La$_{3}$NiRh$_{3}$Ge$_{4}$ in Immm, configurationally random alloy by r²SCAN → heat of formation -0.9 eV atom⁻¹
PtTeS in P-3m1, random alloy by r2SCAN+rVV10 → heat of formation -0.4 eV atom⁻¹
OsAl2 in I4/mmm by r²SCAN → heat of formation -0.6 eV atom⁻¹
V$_{0.5}$Nb$_{0.5}$Al$_{3}$ in I4/mmm, configurationally random alloy by r²SCAN → heat of formation -0.4 eV atom⁻¹
Sr$_{2}$CaO$_{3}$ in P-3m1 by r²SCAN → heat of formation -3.0 eV atom⁻¹
Al0.867V0.133Sb in F-43m, random alloy by r2SCAN+rVV10 → heat of formation -0.1 eV atom⁻¹
Sb1.5Rh0.5Te3 in R-3m, random alloy by r2SCAN+rVV10 → heat of formation -0.2 eV atom⁻¹
In$_{0.667}$Sc$_{5.333}$WO$_{12}$ in R-3, configurationally random alloy by r²SCAN → heat of formation -3.4 eV atom⁻¹
CaFe$_{5}$O$_{7}$ in Cmcm by r2SCAN+U → heat of formation -1.8 eV atom⁻¹
CaZr$_{0.625}$Sn$_{0.375}$O$_{3}$ in Pnma, configurationally random alloy by r²SCAN → heat of formation -3.2 eV atom⁻¹
BaSrNiCu in R3m by r2SCAN+rVV10 → heat of formation 0.0 eV atom⁻¹
Bi5Ru2O12 in C2/m by r²SCAN → heat of formation -1.2 eV atom⁻¹
Cu6Fe2SnS8 in P-4m2 by r²SCAN → heat of formation -0.4 eV atom⁻¹
Cs2Zr(BO3)2 in R-3m by r2SCAN+rVV10 → heat of formation -2.8 eV atom⁻¹
Pt$_{0.5}$Sn$_{0.5}$O$_{2}$ in P4$_{2}$/mnm, configurationally random alloy by r²SCAN (remark: The cell didn't keep the structure that is given, since the atoms of one kind of site moved 0.13 Å together, so its values are those of a distorted form) → heat of formation -1.2 eV atom⁻¹
Al$_{8}$SbAs$_{7}$ in F-43m by r²SCAN → heat of formation -0.6 eV atom⁻¹
EuNi2Si2 in I4/mmm by r²SCAN → heat of formation -0.7 eV atom⁻¹
Ti$_{5}$Te in Cmmm by r²SCAN → heat of formation -0.2 eV atom⁻¹
Y2SiO5 in P21/c by r²SCAN → heat of formation -3.6 eV atom⁻¹; vs measured: Y2SiO5 (C2/c): formation enthalpy = -2868 kJ/mol (high-temperature drop solution calorimetry)
V$_{0.25}$Mg$_{0.75}$S in Fm-3m, configurationally random alloy by r²SCAN → heat of formation -1.6 eV atom⁻¹
Sr$_{2}$MgTeO$_{6}$ in C2/m by r²SCAN → heat of formation -2.5 eV atom⁻¹
Cd0.5Mg0.5CN2 in R-3m, random alloy by r²SCAN → heat of formation -0.4 eV atom⁻¹
MoTe$_{1.5}$S$_{0.5}$ in P6$_{3}$/mmc, configurationally random alloy by r2SCAN+rVV10 → heat of formation -0.5 eV atom⁻¹
Nb$_{3}$Te$_{0.5}$Ga$_{0.5}$ in Pm-3n, configurationally random alloy by r²SCAN → heat of formation -0.3 eV atom⁻¹